Calculated properties

According to PBEsol+D3(BJ), C10H6Cl2N2S2 (P-1) (at 4 GPa) has a hole eff. mass (directional harmonic avg.) of 2.943 m_e.
Measurements on MnB2 (P6/mmm) find an ordered moment of 2.6 μB (powder, for Mn, neutron diffraction). At the SCAN level, AlB2-type MnB₂ (remark: not the ground state) shows an average DOS within approximately ±0.2 eV of the Fermi level of 0.437 states/eV per atom, a mean Fermi speed of 3.802 10⁵ m/s, a spin polarization near E_F of 37.03 % and a max. atomic spin moment m_s of 2.808 Bohr magnetons.
At the PBE0@PBE level, tantalum molybdenum oxide (Ta₂MoO₈) (Cmm2, #35) (+2.4% isotropic strain within the (100) plane) shows a computed minimum direct band gap of 3.837 eV.
At the PET-MAD-S 1.6 (machine-learned potential) level, strontium lead telluride (SrPb₅Te₆) (C2/m, #12) shows a volume per atom of 35 Å³/atom.
At the DFT-r2SCAN level, niobium cobalt tin antimonide (Nb₈Co₄SnSb₃) (Cm, #8) shows a volume per atom of 18 Å³/atom.
According to DFT-HSE06, LaFe2C2 (I4/mmm) has a volume per atom of 12 Å³/atom.
At the GFN1-xTB (tight binding) level, TaW3S8 (Imm2) (at 3 GPa) shows an average DOS within approximately ±0.4 eV of the Fermi level of 0.316 states/eV per atom.
At the DFT-PBEsol level, Pb₉Sb₈S₂₁ (C2/c, #15) (+1.12% shear, axes [100] and [010]) (remark: without LO-TO splitting) shows a highest Γ-point phonon frequency of 330 cm^-1.
At the BEEF-vdW level, a two-dimensional structure of TaMoS₂Se₂ (uniaxial ε = +4% along the shortest lattice translation) shows an average DOS within approximately ±0.2 eV of the Fermi level of 0.531 states/eV per atom, an E_strained − E_unstrained of 15.02 meV per atom and a uniaxial membrane stress (negative in compression) of 3.542 N/m.
According to DFT-HSE06, RaSnCl6 (R-3) has a volume per atom of 28 Å³/atom.
According to vdW-DF-cx, TaPdCuIn intermetallic (F4̄3m, #216) has an average DOS within approximately ±0.2 eV of the Fermi level of 0.485 states/eV per atom, a mean Fermi speed of 4.437 10⁵ m/s, an isotropic shear modulus μ (Hill approximation) of 43.22 GPa, a Young's modulus (Voigt–Reuss–Hill average) of 120.0 GPa, a stiffness matrix element C11 of 194.8 GPa and a stiffness matrix element C12 of 171.1 GPa.
According to DFT-PBEsol, Pd₂AuTl intermetallic (P4₂/mmc, #131) has an average DOS within approximately ±0.4 eV of the Fermi level of 0.363 states/eV per atom.
At the DFT-PBEsol level, Zn₂Cd₂S₂SeTe (Amm2, #38) shows an electron effective mass of 0.09 m_e.
At the DFT-PBEsol level, tungsten niobium carbide (W₂Nb₂C₃) (C2/m, #12) shows a volume per atom of 12 Å³/atom.
According to PET-OMat-S (machine-learned potential), ZrCo₂Zn intermetallic (Fm3̄m, #225) has a formation energy of -0.3 eV atom⁻¹.
According to CAM-B3LYP, cesium silver oxide (CsAgO) (I4/mmm, #139) (at the lattice parameters of CsAuO) has a bulk elastic modulus of 24 GPa.
At the PET-OMat-S (machine-learned potential) level, InB3P3As (Cm) shows an elastic-constant Debye temperature T_D of 495.9 K.
According to OFR2, PtAg3 (I4/mmm) has a volume per atom of 16 Å³/atom.
At the DFT-r2SCAN level, B19 TiAu (Pmma) (+1.5% uniaxial strain along [010], other dimensions held) shows an average nearest-neighbor distance ⟨d_NN⟩ of 2.841 Å, a minimum first-shell coordination distance d_min of Au of 2.841 Å and a maximum first-shell Au–neighbour separation r_max of 3.028 Å.
Experimentally, unstrained ZrPo (P63/mmc) has a volume of 24.30 Å³/atom (diffraction). According to DFT-r2SCAN, ZrPo (P63/mmc) (+1% uniaxial strain along [1-100]) has a volume per atom of 26 Å³/atom.
At the rigid-ion Morse (force field) level, ZnAl2O4 spinel (Fd-3m) (+1% uniaxial strain along [110], other dimensions held) shows an E_strained − E_unstrained of 1.069 meV per atom and a σ (uniaxial, tension positive) of 3.631 GPa.
According to MS2, Mo₂WCo₅Ni₄ intermetallic (Pmm2, #25) (at a pressure of 2 GPa) has a computed bandgap energy of 0.0 eV.
According to GW (G0W0@r2SCAN), lead tin sulfide (PbSnS₂) (Amm2, #38) (+2% isotropic strain within the (001) plane) (remark: doubtful: the k-points may have missed a band edge, or a crossing of bands) has a computed minimum direct band gap of 1.550 eV.
According to DFT-PBEsol, AuCuO (P21/m) (+1% biaxial strain in the (100) plane, other dimensions held) (remark: doubtful: two programs disagree under PBEsol) has an E_strained − E_unstrained of 1.914 meV per atom.
According to PET-MAD-S 1.6 (machine-learned potential), Zr₂Au₂Al₃Ga intermetallic (Fmmm, #69) has a volume per atom of 17 Å³/atom.
According to BLYP, MnFePtNi intermetallic (Pmmm, #47) (at a pressure of 4.5 GPa) has a magnetization M of 0.0 μB per atom.
According to DFT (LDA), Cs₄Ag₂PBi (Amm2, #38) has a volume per atom of 35 Å³/atom.
At the r2SCAN+rVV10 level, SnPtS4 (P-3m1) shows a computed minimum direct band gap of 1.497 eV.
In the lab, Ta2O5 (Amm2) shows a band gap of 4.0 eV (powder, diffuse reflectance). According to DFT (LDA), tantalum oxide (Ta₂O₅) (I4/mmm, #139) has a computed minimum direct band gap of 1.564 eV.
At the DFT-HSE06 level, PdCu intermetallic (Pmmn, #59) shows an average DOS within approximately ±0.2 eV of the Fermi level of 0.241 states/eV per atom, a mean Fermi speed of 8.698 10⁵ m/s, an isotropic shear modulus μ (Hill approximation) of 46.98 GPa, a Young's modulus (Voigt–Reuss–Hill average) of 127.5 GPa, a Poisson's ratio ν_H in the Hill approximation of 0.357 and a longitudinal sound speed in the polycrystalline material of 4.518 km s⁻¹.
Measurements on unstrained Ba2MnS3 (orthorhombic Pnma) find an ordered moment of 3.38 μB (single crystal, for Mn, 4 K, single-crystal neutron diffraction). At the vdW-DF2 level, barium manganese sulfide (Ba₂MnS₃) (Pnma, #62) (at the lattice parameters of Ba₂ZnS₃) shows a max. atomic spin moment m_s of 4.077 Bohr magnetons.
At the DFT-PBEsol level, YRu₂GeC (Cmcm, #63) shows a cell parameter a of 3.840 Å, a lattice constant b of 11.03 Å, a c-axis lattice parameter of 7.208 Å, a crystal density of 8.174 g cm⁻³ and an average nearest-neighbor distance ⟨d_NN⟩ of 2.138 Å.